Simulation summary

crystal & symmetry & system & observed & method & least direct gap by G0W0 from r2SCAN [eV] & excess of the least direct gap over the band gap by G0W0 from r2SCAN [eV] \\
\hline
CaTa4O11 & P6322 & start: r²SCAN & band gap = 4.4 eV (powder) & G0W0 from r2SCAN & 5.57 & 0.10 \\